DFT results

formula; symmetry; system; functional; remark; result; measured
BiOI; Pnma; -; r2SCAN; -; mean atomic volume 26.6 Å³/atom; BiOI (P4/nmm): volume 24.34 Å³/atom (295 K, diffraction)
tetragonal ordered InP0.5As0.5(110) slab; I-42d; slab thickness = 4.3 Å; optB88-vdW; -; conduction band minimum below the vacuum level 3.54 eV; -
tetragonal Ge2Si(100) slab; I-4m2; H-terminated 8.0 Å slab; SCAN; -; ionization potential (IP) 4.74 eV; -
trigonal Nb3TiC2N2; P3m1; Nb-site Hf (Hf_Nb) (site 5 of 6), dopant: Hf, 16.7%; PBEsol; -; N(E) within ~0.4 eV of EF 0.556 states/eV per atom; -
CoNiPd2; Pmm2; -; PBE; -; mean atomic volume 13.3 Å³/atom; -
rhombohedral Sr2OS; R-3m; -; SevenNet-0 (machine-learned potential); -; E_form -2.35 eV atom⁻¹; -
orthorhombic ordered PdGe0.5Si0.5(010) slab; Pmc21; slab thickness = 6.3 Å; PBE; -; surface energy 1.42 J m-2; -
rhombohedral Sn2RbKO3; R-3m; -; MACE-MPA-0+D3(BJ) (machine-learned potential); -; "second-order elastic constant C44 11.62 GPa; ω_max(Γ) of the simulation cell 610.1 1/cm; Voigt-Reuss-Hill Poisson ratio ν_VRH 0.208; polycrystalline P-wave velocity 3.419 km s⁻¹; speed of sound (shear waves, polycrystal) 2.075 km s⁻¹; elastic-constant Debye temperature TD 239.8 K"; -
GeAsSe; -; nanosheet; r2SCAN; -; ionization potential (IP) 5.93 eV; -
SnMg2Br6; -; nanosheet; PBE0@PBE; -; conduction band minimum below the vacuum level 2.81 eV; -
tetragonal ruthenium dioxide; P42/mnm; neutral N interstitial defect (N_i), in the ruthenium-rich limit, using a cell of 24 atoms; PBEsol; -; E_f 3.58 eV; -
monoclinic ordered Ga0.5Al0.5P0.75As0.25; Cm; -; HSE06@PBE; -; computed VBM–CBM gap 2.09 eV; -
monoclinic Al2Ga5P2As5; Cm; neutral vacancy on the Ga sublattice (V_Ga) (site 5 of 5), 42-atom supercell, referenced to the pure elements; revPBE+D3(BJ); doubtful: it includes the strain energy of another functional's geometry; E_f 4.42 eV; -
PtNiSi2; P4mm; (110) surface, 6.9 Å film; WC; doubtful: it includes the strain energy of another functional's geometry; surface energy 1.10 J m-2; -
greenockite (cadmium sulfide); -; neutral vacancy on the Cd sublattice (V_Cd), 36-atom host supercell; LDA; doubtful: the moment doesn't fit the electron count, so bands are partly filled on this k-mesh; "total spin moment per cell 0.504 μB; maximum atom-resolved spin moment 0.119 μB"; -
trigonal Al2WHf3C2; P3m1; C-site Si (Si_C) (next to 3 Hf and 3 W), 1 out of 8; PBEsol; -; "unit-cell edge length a 3.224 Å; length of lattice vector c 14.07 Å; mean dopant-site bond length (CN = 6) 2.408 Å; ΔV/V (per-atom volumes) 3.449 %"; -
rhombohedral ordered Cd0.5Zn0.5Se(11-20) slab; R3m; slab thickness = 8.3 Å; PBE; -; computed Eg (direct) 1.634 eV; bulk Cd0.5Zn0.5Se (alloy, F-43m): band gap 2.1 eV (experimental value quoted from Adachi's 2009 compilation)
t-tellurium(0001) slab; -; slab thickness = 5.9 Å; LDA; -; surface energy 0.30 J m-2; -
B2 AlIr(110) slab; -; slab thickness = 6.3 Å; PBEsol; -; work function φ 5.08 eV; -
rhombohedral Al14GaMg; R-3m; -; SevenNet-0 (machine-learned potential); doubtful: it relaxed to a cell whose proportions differ from the given one's by over 8%; "modulus of rigidity (Hill average) 13.81 GPa; E_VRH 38.91 GPa; second-order elastic constant C11 93.42 GPa; second-order elastic constant C12 62.93 GPa; second-order elastic constant C13 58.06 GPa; second-order elastic constant C33 91.62 GPa"; -
rhombohedral In2NP; R3m; neutral H interstitial defect (H_i), 28-atom host supercell; PBEsol; -; maximum host-atom displacement Δr_max 0.688 Å; -
tetragonal Co6Fe2MnSi3; I4/mmm; neutral vacancy on the Co sublattice (V_Co) (next to 4 Fe and 4 Si), 24-atom host supercell; PBE; doubtful; "N(E) within ~0.4 eV of EF 0.497 states/eV per atom; spin polarization P close to the Fermi level -3.80 %"; -
Rh; -; (111) film, about 9 Å thick, with Cu for the outermost Rh; WC; -; N(E) within ~0.2 eV of EF 1.253 states/eV per atom; -
brucite (MgH2O2); -; nanosheet, 2-layer slab; MACE-MPA-0+D3(BJ) (machine-learned potential); -; cleavage energy Ecl 0.47 J m-2; -